Formula; Symmetry; Case; Theory; Result; observed
GaAlN2 (gallium aluminum nitride); P3m1; (0001) in-plane biaxial strain of +1%; PBEsol; "frequency of the lowest Γ-point optical mode (negative values denote imaginary frequencies) 184.2 cm-1; mean clamped-ion dielectric constant 5.175; static refractive index n(0) averaged over directions 2.275; birefringence n_∥ − n_⊥ relative to the optic axis 0.027"; Al0.5Ga0.5N (alloy, P63mc): electronic permittivity 4.4 (film, in the basal plane, infrared ellipsometry)
MgTiO3 (magnesium titanium oxide); P4mm; -; rev-vdW-DF2; frequency of the lowest Γ-point optical mode (negative values denote imaginary frequencies) 84.38 cm-1; -
Sc6AlN7; C2/m; -; PBEsol; frequency of the lowest Γ-point optical mode (negative values denote imaginary frequencies) 179.9 cm-1; -
Nb-V compound NbV; Cmmm; -; MACE-MPA-0 (machine-learned potential); frequency of the lowest Γ-point optical mode (negative values denote imaginary frequencies) 165.9 cm-1; -
InGaN2 (indium gallium nitride); P3m1; -1.5% axial strain in the [1-100] direction; PET-MAD-S 1.6 (machine-learned potential); frequency of the lowest Γ-point optical mode (negative values denote imaginary frequencies) 110.0 cm-1; -
Co2NiSi6 (cobalt nickel silicide); P-3m1; (0001) in-plane biaxial strain of -1.2%; SevenNet-0 (machine-learned potential); frequency of the lowest Γ-point optical mode (negative values denote imaginary frequencies) 69.49 cm-1; -
GaAlP2 (gallium aluminum phosphide); R3m; -; PBEsol; frequency of the lowest Γ-point optical mode (negative values denote imaginary frequencies) 89.93 cm-1; -
Sr3Si2P4; C2/c; same cell size and shape as Sr3Si2As4; PBEsol; frequency of the lowest Γ-point optical mode (negative values denote imaginary frequencies) 55.01 cm-1; -
Cd2SiGeO6; R3; -; PET-MAD-S 1.6 (machine-learned potential); frequency of the lowest Γ-point optical mode (negative values denote imaginary frequencies) 120.2 cm-1; -
InGa2Sb3 (indium gallium antimonide); C222_1; -; MACE-MPA-0 (machine-learned potential); frequency of the lowest Γ-point optical mode (negative values denote imaginary frequencies) 46.38 cm-1; -
MoSe2; -; sheet, -1.5% biaxial strain in its plane; PBE; frequency of the lowest Γ-point optical mode (negative values denote imaginary frequencies) 164.0 cm-1; -
HfWSi2O8; Pm; -; CHGNet 0.3.0 (machine-learned potential); frequency of the lowest Γ-point optical mode (negative values denote imaginary frequencies) 81.46 cm-1; -